Calculated properties

[PET-OMAD-S+D3(BJ) (machine-learned potential)] pyrochlore La2Ti2O7: V/N = 12.6 Å³ per atom [experimental value: La2Ti2O7 (P21): volume = 12.65 Å³/atom (diffraction)]
[rev-vdW-DF2] NiN6H12O4 (C2/m): V/N = 8.1 Å³ per atom
[LDA] Co4InGa (P-6m2): V/N = 12.0 Å³ per atom
[GFN1-xTB (tight binding)] TaWMo2S8 (Pmm2): V/N = 17.2 Å³ per atom